| formula | symmetry | case | theory | result | measured |
|---|---|---|---|---|---|
| rhombohedral sodium azide | - | - | SevenNet-l3i5+D3(BJ) (machine-learned potential) | lowest q = 0 optical phonon frequency ν_opt (minus sign if imaginary) 145.7 1/cm | - |
| rock-salt RbI | Fm-3m | - | PET-OMAD-S (machine-learned potential) | cell volume per atom 48.5 Å^3/atom | volume 49.47 Å³/atom (diffraction) |
| Ti2NbCN2 | I4mm | - | DFT (PBEsol) | formation energy per atom -1.41 eV per atom | - |
| HfPtSi | F-43m, No. 216 | (001) biaxial strain, ε = +1.2% | AM05+SOC | cell volume per atom 18.4 Å^3/atom | unstrained HfPtSi (Pnma): volume 15.91 Å³/atom (diffraction) |